Simulation summary

Task: estimate the r2SCAN+D3(BJ) result for Bi2Hg3S2Cl8 in No. 12 (-3% biaxial strain in the (001) plane).
Answer: a-axis lattice constant 12.64 Å, b lattice parameter 7.204 Å, unit cell dimension c 9.416 Å, density 5.844 g cm⁻³, average nearest-neighbor distance ⟨dNN⟩ 2.578 Å and distance from bismuth to the closest atom in its first coordination shell 2.621 Å
In the lab, Bi2Hg3S2Cl8 (C2/m) shows a = 12.938, b = 7.383, c = 9.261 Å (on the paper's own axes). In the lab, unstrained Bi2Hg3S2Cl8 (monoclinic) shows a density of 5.744 g/cm³ (calculated from X-ray cell).

Task: estimate the PBEsol result for Ca2Mg2OF6 in Pmmn (+2% biaxial strain in the (001) plane).
Answer: a-axis lattice constant 7.160 Å, b lattice parameter 7.590 Å, unit cell dimension c 5.127 Å, density 3.084 g cm⁻³, average nearest-neighbor distance ⟨dNN⟩ 2.092 Å and distance from oxygen to the closest atom in its first coordination shell 2.017 Å

Q: What does PBEsol give for fcc Au?
A: The a-axis lattice constant is 4.082 Å, the density is 19.24 g cm⁻³, the average nearest-neighbor distance ⟨dNN⟩ is 2.886 Å, the distance from gold to the closest atom in its first coordination shell is 2.886 Å and the distance from Au to its farthest first-shell neighbor is 2.886 Å.
As measured, it has a = 4.07 Å (fcc, 298 K) and a density of 19.29 g/cm³ (fcc, 273 K).

Q: What does PBEsol give for Ag3AsSe3 in No. 161 (+0.75% biaxial strain in the (0001) plane)?
A: The a-axis lattice constant is 11.42 Å, the unit cell dimension c is 8.278 Å, the density is 6.769 g cm⁻³, the average nearest-neighbor distance ⟨dNN⟩ is 2.499 Å, the distance from arsenic to the closest atom in its first coordination shell is 2.456 Å and the distance from As to its farthest first-shell neighbor is 2.456 Å.
In the lab, unstrained Ag3AsSe3 (R3c) shows a = 11.299, c = 8.759 Å (diffraction).

Task: estimate the PBEsol result for ScAuSe2 in No. 156 (-1.2% biaxial strain in the (11-20) plane).
Answer: a-axis lattice constant 4.251 Å, unit cell dimension c 6.128 Å, density 6.845 g cm⁻³, average nearest-neighbor distance ⟨dNN⟩ 2.589 Å, distance from selenium to the closest atom in its first coordination shell 2.557 Å and distance from Se to its farthest first-shell neighbor 2.646 Å

Task: estimate the PBEsol result for Rb2TeCl3Br3 in No. 160.
Answer: a-axis lattice constant 7.443 Å, unit cell dimension c 18.06 Å, density 3.706 g cm⁻³, average nearest-neighbor distance ⟨dNN⟩ 2.849 Å, distance from chlorine to the closest atom in its first coordination shell 2.546 Å and distance from Cl to its farthest first-shell neighbor 2.546 Å

Task: estimate the r2SCAN result for GaAuMg in No. 189 (-1% biaxial strain in the (11-20) plane).
Answer: a-axis lattice constant 7.320 Å, unit cell dimension c 3.352 Å, density 9.233 g cm⁻³, average nearest-neighbor distance ⟨dNN⟩ 2.701 Å, distance from magnesium to the closest atom in its first coordination shell 2.795 Å and distance from Mg to its farthest first-shell neighbor 3.352 Å
In experiments on unstrained GaAuMg (P-62m), a = 7.368, c = 3.374 Å (296 K, X-ray diffraction).

Task: estimate the PBEsol result for ZrTiSi4 in Amm2 (+2.4% biaxial strain in the (001) plane).
Answer: a-axis lattice constant 3.694 Å, b lattice parameter 3.679 Å, unit cell dimension c 13.76 Å, density 4.465 g cm⁻³, average nearest-neighbor distance ⟨dNN⟩ 2.575 Å and distance from silicon to the closest atom in its first coordination shell 2.435 Å

Task: estimate the PBEsol result for NiPt2Fe in No. 65 (-1% biaxial strain in the (001) plane).
Answer: a-axis lattice constant 5.347 Å, b lattice parameter 7.104 Å, unit cell dimension c 2.721 Å, density 16.21 g cm⁻³, average nearest-neighbor distance ⟨dNN⟩ 2.606 Å and distance from iron to the closest atom in its first coordination shell 2.606 Å
When unstrained NiPt2Fe (ferronickelplatinum, P4/mmm) is measured, the density is 15.39 g/cm³ (calculated from X-ray cell).

Task: estimate the rev-vdW-DF2 result for ordered W0.5Mo0.5Se2 in No. 187 (-1.2% biaxial strain in the (0001) plane).
Answer: a-axis lattice constant 3.263 Å, unit cell dimension c 13.13 Å, density 8.169 g cm⁻³, average nearest-neighbor distance ⟨dNN⟩ 2.535 Å, distance from selenium to the closest atom in its first coordination shell 2.532 Å and distance from Se to its farthest first-shell neighbor 2.539 Å

Q: What does PBEsol give for BiNbLi2Se6 in No. 148 (at 1.5 GPa)?
A: The a-axis lattice constant is 6.230 Å, the unit cell dimension c is 19.10 Å, the density is 6.126 g cm⁻³, the average nearest-neighbor distance ⟨dNN⟩ is 2.589 Å, the distance from niobium to the closest atom in its first coordination shell is 2.553 Å and the distance from Nb to its farthest first-shell neighbor is 2.553 Å.

Q: What does PBE give for GaInNAs in No. 160 (at 2 GPa)?
A: The a-axis lattice constant is 3.782 Å, the unit cell dimension c is 18.62 Å, the density is 5.906 g cm⁻³, the average nearest-neighbor distance ⟨dNN⟩ is 2.144 Å, the distance from arsenic to the closest atom in its first coordination shell is 2.395 Å and the distance from As to its farthest first-shell neighbor is 2.643 Å.

Q: What does PBE give for Cs3KAg2Sb2 in Pm (+1.5% biaxial strain in the (001) plane)?
A: The a-axis lattice constant is 7.035 Å, the b lattice parameter is 6.900 Å, the unit cell dimension c is 7.307 Å, the density is 4.399 g cm⁻³, the average nearest-neighbor distance ⟨dNN⟩ is 3.291 Å and the distance from cesium to the closest atom in its first coordination shell is 3.856 Å.

Task: estimate the PBEsol result for B4AsN3 in No. 215.
Answer: a-axis lattice constant 3.946 Å, density 4.329 g cm⁻³ and average nearest-neighbor distance ⟨dNN⟩ 1.687 Å

Q: What does PBEsol give for Al3Hf3C5 in No. 194 (-0.5% biaxial strain in the (0001) plane)?
A: The a-axis lattice constant is 3.291 Å, the unit cell dimension c is 27.33 Å, the density is 8.765 g cm⁻³, the average nearest-neighbor distance ⟨dNN⟩ is 2.116 Å, the distance from carbon to the closest atom in its first coordination shell is 1.900 Å and the distance from C to its farthest first-shell neighbor is 2.329 Å.

Q: What does PBE give for NbTi3 in No. 44 (-2% biaxial strain in the (100) plane)?
A: The a-axis lattice constant is 2.859 Å, the b lattice parameter is 9.255 Å, the unit cell dimension c is 5.165 Å, the density is 5.748 g cm⁻³, the average nearest-neighbor distance ⟨dNN⟩ is 2.711 Å and the distance from titanium to the closest atom in its first coordination shell is 2.694 Å.